{"formula": "K₂GeSeTe", "sg": "P2₁/m", "xc": "r2SCAN", "volume [Å³/atom]": 36.5}
{"formula": "SnPt2S2Se4", "sg": "C2/m", "xc": "HSE06+D3(BJ)", "volume [Å³/atom]": 20.3}
{"formula": "SnTiBa₂O₆", "sg": "Fm-3m", "xc": "vdW-DF2", "volume [Å³/atom]": 14.8}
{"formula": "Ni₄LaGe", "sg": "Cmmm", "xc": "r2SCAN", "volume [Å³/atom]": 14.5}
{"formula": "GaInAsP", "sg": "P-4m2", "xc": "PET-OMat-S (machine-learned potential)", "volume [Å³/atom]": 25.1}
{"formula": "Ga₂AlRb₃O₆", "sg": "C2/m", "xc": "PBEsol", "volume [Å³/atom]": 12.7}
{"formula": "YCaB₂O₆", "sg": "R-3", "xc": "HISS", "volume [Å³/atom]": 12.2}
{"formula": "BiAsO4", "sg": "I41/a", "case": "-1.5% biaxial strain in the (110) plane", "measured": "unstrained BiAsO4 (I41/a): volume 12.58 Å³/atom (diffraction)", "xc": "PBEsol", "volume [Å³/atom]": 12.4}
{"formula": "Au₂MgSc", "sg": "P4/mmm", "xc": "HSE06", "volume [Å³/atom]": 18.8}
{"formula": "NiSrBr₆", "sg": "R-3m", "xc": "HSE06", "remark": "doubtful: it relaxed to a cell whose proportions differ from the given one's by over 8%", "volume [Å³/atom]": 34.7}
{"formula": "Al₃AsSb₂", "sg": "P3m1", "case": "-1.6% equibiaxial strain in (0001)", "xc": "PBEsol", "volume [Å³/atom]": 26.5}
{"formula": "In₂Ba₂O₅", "sg": "P4/mmm", "measured": "In2Ba2O5 (Ima2): volume 16.97 Å³/atom (diffraction)", "xc": "SCAN+rVV10", "volume [Å³/atom]": 16.3}
{"formula": "MoWTa₂", "sg": "Fm-3m", "xc": "SevenNet-l3i5 (machine-learned potential)", "volume [Å³/atom]": 17.0}
{"formula": "Sr₂TeI₂", "sg": "P-3m1", "xc": "HSE06+D3", "volume [Å³/atom]": 43.1}
{"formula": "CdPbO3", "sg": "R-3", "xc": "r2SCAN+rVV10", "volume [Å³/atom]": 13.8}
{"formula": "fcc Ir", "sg": "Fm-3m", "case": "+0.8% uniaxial strain along [110]", "measured": "unstrained Ir (Fm-3m): volume 14.15 Å³/atom (diffraction)", "xc": "LDA", "volume [Å³/atom]": 13.8}
{"formula": "Ga₃CuPt₂Mg₃", "sg": "P-62m", "xc": "HSE06", "volume [Å³/atom]": 16.5}
{"formula": "TiCdCu₂S₄", "sg": "I-42m", "case": "-0.5% strain applied along the [100] axis", "xc": "PBEsol", "volume [Å³/atom]": 19.5}
{"formula": "PbMg₃Se₄", "sg": "Pmmm", "xc": "HSE06", "volume [Å³/atom]": 23.0}
{"formula": "Ti₄S₅O", "sg": "C2", "xc": "r2SCAN", "volume [Å³/atom]": 16.5}
{"formula": "Ag₃Zr₂", "sg": "I4/mmm", "xc": "LDA", "volume [Å³/atom]": 18.2}
{"formula": "Pt3TeS5", "sg": "Cm", "xc": "rVV10", "volume [Å³/atom]": 20.7}
{"formula": "inverse perovskite InTi₃N", "xc": "SG4", "volume [Å³/atom]": 14.3}
{"formula": "Zr₂HfS₂Se₂Te₂", "sg": "Cm", "case": "+1.2% equibiaxial strain in (001)", "xc": "r2SCAN+D3(BJ)", "volume [Å³/atom]": 27.4}
{"formula": "HgNa₂Cl₄", "sg": "Cmmm", "xc": "PET-OMat-S+D3(BJ) (machine-learned potential)", "volume [Å³/atom]": 24.7}
{"formula": "Ba3As2P4N8O6", "sg": "P-1", "case": "+1.2% uniaxial strain along [001]", "xc": "r2SCANh", "volume [Å³/atom]": 13.7}
{"formula": "ZnCdSe2", "sg": "P3m1", "case": "2 + 2 superlattice", "xc": "PET-OMAD-S+D3(BJ) (machine-learned potential)", "volume [Å³/atom]": 24.4}
{"formula": "Heusler InCu₂Y", "sg": "Fm-3m", "measured": "volume 17.98 Å³/atom (diffraction)", "xc": "PET-MAD-S 1.6 (machine-learned potential)", "volume [Å³/atom]": 18.0}
{"formula": "GaRh₂Zn", "sg": "Fm-3m", "xc": "N12", "volume [Å³/atom]": 13.3}
{"formula": "ZrAgZn2", "sg": "F-43m", "xc": "MS-B86bl", "volume [Å³/atom]": 16.9}
{"formula": "AgPtMg₂", "sg": "Pmmm", "xc": "r2SCAN", "volume [Å³/atom]": 16.7}
{"formula": "CuNiLaSi", "sg": "P6₃mc", "xc": "WC", "volume [Å³/atom]": 17.7}